PBEsol predicts that Y3Co7Pd2 in R-3m has a heat of formation of -0.25 eV atom⁻¹.

PBEsol gives Mg6MnAs2 in P-62m a cell volume per atom of 19.7 Å³ per atom.

r²SCAN predicts that B5AlN4P2 in R3 has a calculated electronic band gap of 2.70 eV.

PBEsol gives HgInAs in C2/m (-1.2% strain applied along the [001] axis) a maximum distance from As to its first-shell neighbors of 3.148 Å and an average transverse strain of 0.417 %.

PBEsol gives Mg7CdO8 in R-3m (on the lattice of Mg7ZnO8) a CBM effective mass of 0.65 m₀.

In experiments on unstrained Ge (amorphous), the refractive index is 4 (long-wavelength limit). AM05 predicts that 4H-Ge (shear strain of +1.5% between the [11-20] and [1-100] directions) has an imaginary refractive index (589 nm) of 1.852, a real part of the complex refractive index at 193 nm of 0.831 and an imaginary refractive index (193 nm) of 2.597.

In the lab, SrCl2 (Fm-3m) shows a volume of 28.23 Å³/atom (diffraction). r2SCAN+D3(BJ) predicts that SrCl2 in P-3m1 has a cell volume per atom of 31.5 Å³ per atom.

PBEsol predicts that Ni6Pd2Sn3Sb in Pmm2 has a heat of formation of -0.19 eV atom⁻¹.

r²SCAN predicts that Ba2Pd6GaAs in R-3m has a lattice constant a of 6.667 Å, a unit-cell parameter c of 17.08 Å, a ρ_calc of 8.015 g/cc, a mean nearest-neighbour distance of 2.621 Å, a shortest Ga–neighbor distance in the first coordination shell of 2.505 Å and a maximum distance from Ga to its first-shell neighbors of 2.505 Å.

HSE06 gives FeRuGa in Amm2 a magnetic moment of 1.26 Bohr magnetons per atom.

PBEsol predicts that IrNi7 in Fm-3m (uniaxial [001] strain of +3%, laterally clamped) has a mean nearest-neighbour distance of 2.491 Å, a shortest Ir–neighbor distance in the first coordination shell of 2.491 Å and a maximum distance from Ir to its first-shell neighbors of 2.529 Å.

HSE06+D3 gives C16H48Ge4In2P2 in P-1 a calculated electronic band gap of 4.81 eV.

rVV10 predicts that C5H3IN2O2 in P1 (at 4 GPa) has a median photon energy of the optical transitions of 4.084 eV.

PET-MAD-S 1.6 (machine-learned potential) gives Cu6Ge in R-3m a lowest ω_opt(Γ) (< 0 if imaginary) of 86.99 cm⁻¹.

rev-vdW-DF2 gives Zr2TiS6 in P-31m a second-order elastic constant C33 of 42.34 GPa, a second-order elastic constant C44 of 12.05 GPa and a νH of 0.217.

HSE06 gives CuMn2InS4 in I-42m a calculated direct gap Eg,dir of 2.394 eV, a directionally averaged hole effective mass (harmonic mean) of 1.502 m₀ and a largest single-site spin moment (m_max) of 4.428 μB.